With GGA-PBE, we obtain for the (110) surface of zinc-blende InSb (F-43m) (14.1 Å film) an IP of 4.52 eV. When the (110) surface of InSb (F-43m) is measured, the ionisation energy is 4.77 eV (single crystal, (110) face, photoelectric threshold).

With GGA-PBE, we obtain for monoclinic In2AlPAs2 (Cm) a bulk modulus B of 58 GPa.

With GGA-PBEsol, we obtain for hexagonal HfRe2(10-10) (P6_3/mmc) (t_film = 13.6 Å) a D(E) averaged from about 0.2 eV below to about 0.2 eV above E_F of 0.768 states/eV per atom.

With LDA, we obtain for ferroelectric LiNbO3 (R3c) a heat of formation of -2.92 eV atom⁻¹. In experiments on it, the formation enthalpy is -1342 kJ/mol (rhombohedral, powder, 298 K, oxide melt solution calorimetry with thermochemical cycle).

Calculations on orthorhombic Ag3Sn with PBE+D3 yield a D(E) averaged from about 0.4 eV below to about 0.4 eV above E_F of 0.260 states/eV per atom.

Calculations on the (11-20) surface of wurtzite MgO (P63mc) (9.9 Å film) with HSE yield a calculated minimum direct band gap of 4.649 eV. Experimentally, bulk MgO (Fm-3m) has a band gap of 7.6 eV.

With GGA-PBEsol, we obtain for orthorhombic VWN2(100) (Imm2) (t_film = 8.4 Å) an E_vac − E_F of 4.51 eV.

With PET-OMAD-S (machine-learned potential), we obtain for gallium(III) arsenide a G_H of 37.52 GPa, a modulus of elasticity (Hill average) of 94.08 GPa, a single-crystal elastic constant C11 of 97.14 GPa, a single-crystal elastic constant C12 of 46.93 GPa and a single-crystal elastic constant C44 of 49.12 GPa. When it is measured, the shear modulus is 46.6 GPa, the Young's modulus is 116 GPa, the C11 is 121.1 GPa, the C12 is 53.8 GPa (zinc blende, 300 K) and the C44 is 59.4 GPa (zinc blende).

Calculations on metallic rhodium with GGA-PBEsol yield a cell parameter a of 3.780 Å, a density of 12.66 g/cm^3, a nearest-neighbor distance averaged over all atoms of 2.673 Å and a mean Rh–neighbor distance (12 nearest neighbors) of 2.673 Å. Experiment gives Rh (Fm-3m) a = 3.8 Å (fcc) and a density of 12.44 g/cm³ (fcc, 293 K).

Calculations on the (11-20) surface of AuCuSn2 (P-3m1) (4.3 Å film) with GGA-PBE yield a D(E) averaged from about 0.2 eV below to about 0.2 eV above E_F of 0.511 states/eV per atom.

Calculations on a slab cut parallel to the (0001) plane of aluminium oxide (about 13 Å thick, with indium in place of the outermost aluminum) with LDA yield an IP of 4.83 eV.

With GGA-PBEsol, we obtain for germanium(001) (H-capped slab of thickness 5.7 Å) an IP of 5.10 eV.

Calculations on a freestanding sheet of monoclinic Bi2Sb4Te9 (C2/m) (2-layer slab) with PBE+D3(BJ) yield a calculated electronic band gap of 0.42 eV.

Calculations on H_N (site 1 of 3) in trigonal Ta2W3C2N3 (P3m1) (16.7% H-doped) with GGA-PBEsol yield a D(E) averaged from about 0.4 eV below to about 0.4 eV above E_F of 0.208 states/eV per atom.

Calculations on a slab cut parallel to the (101) plane of PdPt (approximately 11 Å thick, {111} in cubic notation, with nickel replacing the outermost palladium) with WC yield a D(E) averaged from about 0.2 eV below to about 0.2 eV above E_F of 1.961 states/eV per atom, a spin polarisation of the electronic states near the Fermi level of -36.09 % and a largest on-site spin moment of 0.919 Bohr magnetons.

Calculations on the (11-20) surface of Al2NP (P3m1) (3.5 Å film) with PET-OMAD-S (machine-learned potential) yield an E_surf of 0.50 J m⁻².

With SevenNet-l3i5 (machine-learned potential), we obtain for neutral Va_Al (next to 4 As) in tetragonal Al3PAs2 (I-4m2) (30-atom cell, chemical potentials of the pure elements) a formation enthalpy of 2.44 eV.

With WC, we obtain for orthorhombic TiPtSi2 (Pmn2_1) a D(E) averaged from about 0.2 eV below to about 0.2 eV above E_F of 0.428 states/eV per atom.

With GGA-PBEsol, we obtain for cubic nickel disilicide(110) (Fm-3m) (t_film = 5.8 Å) a calculated electronic band gap of 0.00 eV.

Calculations on orthorhombic Sr3LaSi8 (C222) with GGA-PBEsol yield a D(E) averaged from about 0.4 eV below to about 0.4 eV above E_F of 0.291 states/eV per atom.

Calculations on rhombohedral ordered Sn0.5Ge0.25Si0.25 (R3m) with r²SCAN+D3(BJ) (remark: doubtful: it includes the strain energy of another functional's geometry) yield a heat of formation of 0.09 eV atom⁻¹.

With GGA-PBE, we obtain for Cu2Sb-type manganese aluminum germanide a net magnetization of 0.67 Bohr magnetons per atom. In experiments on MnAlGe (P4/nmm), the saturation moment per atom is 0.567 μB (Cu2Sb type, spontaneous moment).

With r²SCAN, we obtain for the (010) surface of WSiGe (Pmmn) (16.1 Å film) (remark: doubtful: it includes the strain energy of another functional's geometry) an E_surf of 2.09 J m⁻².

Calculations on orthorhombic SbTe2I(001) (Pmma) (t_film = 11.3 Å) with r²SCAN yield a calculated electronic band gap of 0.00 eV.